Li2SnF6 (lithium hexafluorostannate) (P-31m, trigonal) by GGA-PBEsol => second-order elastic constant C33 116.3 GPa, second-order elastic constant C44 47.15 GPa, Poisson's ratio (Voigt–Reuss–Hill average) 0.245, polycrystalline longitudinal sound velocity 5.169 km s⁻¹, transverse acoustic velocity v_T in polycrystalline form 3.003 km s⁻¹, θ_D^el 449.1 K
Lu2IrCo (P4/mmm, tetragonal), in the Sc2IrCo lattice by GGA-PBEsol => average nearest-neighbour interatomic distance 2.723 Å, mean bond length between the Lu site and its 8 nearest neighbours 2.723 Å
V2MoO6 (P-31m, trigonal), (0001) in-plane biaxial strain of +3.6%, no out-of-plane cell relaxation by TM => average DOS within approximately ±0.2 eV of the Fermi level 0.330 states/eV per atom, near-E_F spin polarization 99.69 %, largest local magnetic moment (spin contribution) 1.431 Bohr magnetons
Ni2SiO4 (Fd-3m), +3% biaxial strain in the (001) plane by r2SCAN+rVV10 => magnetic moment 0.6 μB per atom
VPd3 (P63/mmc) by r²SCAN => magnetic moment 0.0 μB per atom
Ga2B2N3Sb (R3m) by r²SCAN => calculated density 5.705 g/cm3, average nearest-neighbour interatomic distance 1.747 Å, unit-cell parameter a 3.209 Å, lattice constant c 31.82 Å, mean bond length between the Sb site and its 3 nearest neighbours 2.163 Å
ZnSnAsP (I212121), +3.6% uniaxial strain along [100] by PBEsol+U => effective mass of electrons 0.04 m_0
Kr (krypton) (Fm-3m, cubic), at 2 GPa by HISS => effective mass of electrons 0.41 m_0; vs observed: Kr (solid, Fm-3m) at ambient pressure: electron mass = 0.5 m_e (from Wannier series of methyl iodide impurity, impurity absorption spectra)
theta-tantalum nitride (P-6m2, hexagonal), [1-100]–[11-20] shear strain: +2.25% by SG4 => average DOS within approximately ±0.2 eV of the Fermi level 0.029 states/eV per atom, strain energy 3.879 meV/atom, shear stress τ 5.265 GPa
Co3CuIn2 (P3m1, trigonal) by optB88-vdW => magnetic moment 0.7 μB per atom
TiCo4Ge3 (I4/mmm, tetragonal), ε_biax = +2.4% in the (001) plane by GGA-PBEsol => magnetic moment 0.3 μB per atom
In2Al4P3Sb3 (P3m1, trigonal) by WC (remark: doubtful: it includes the strain energy of another functional's geometry) => formation energy from the elements -0.2 eV per atom
PdTe (palladium monotelluride) (P63mc, hexagonal) by DFT-LDA => average DOS within approximately ±0.2 eV of the Fermi level 0.866 states/eV per atom
Hg2ZnSeTe2 (P3m1, trigonal) by Stillinger-Weber (force field) (remark: without LO-TO splitting) => highest Γ-point phonon frequency 294 cm^-1
Hf3NbO8 (Cmmm, orthorhombic), uniaxial [001] strain of +2% by GGA-PBEsol => strain energy 2.727 meV/atom, applied uniaxial stress (σ > 0 for tension) 4.357 GPa
In2GaTe2S (P4mm, tetragonal), at 1 GPa by rev-vdW-DF2 => average DOS within approximately ±0.2 eV of the Fermi level 0.371 states/eV per atom
AuAg (Pm-3m, cubic) by r²SCAN => mean atomic volume 18 Å3/atom
CdGa4As4Se (R3m) by r²SCAN => mean atomic volume 24 Å3/atom
TiPd5Si (P4/mmm) by PET-OMat-S (machine-learned potential) => formation energy from the elements -0.7 eV per atom
Ir3Au2 (R-3m, rhombohedral) by PET-OMat-S (machine-learned potential) => modulus of rigidity (Hill average) 75.24 GPa, Young's modulus E in the Hill approximation 203.6 GPa, second-order elastic constant C11 374.3 GPa, second-order elastic constant C12 175.8 GPa, second-order elastic constant C13 170.9 GPa, second-order elastic constant C33 305.7 GPa
Zr5Se8 (R-3m) by r²SCAN => formation energy from the elements -1.6 eV per atom
VAu2 (Cmcm), -4.5% uniaxial strain along [100], other dimensions held by GGA-PBEsol => average nearest-neighbour interatomic distance 2.664 Å, shortest Au–X distance (X in the first shell) 2.648 Å, maximum distance from Au to its first-shell neighbors 2.782 Å
C2H2N6O4 (P21/c, monoclinic) by DFT-LDA => mean atomic volume 10 Å3/atom; vs observed: volume = 11.47 Å³/atom (293 K, diffraction)
BaIrO2 (Cmcm, orthorhombic), ε_biax = -1% in the (010) plane by r²SCAN => mean atomic volume 17 Å3/atom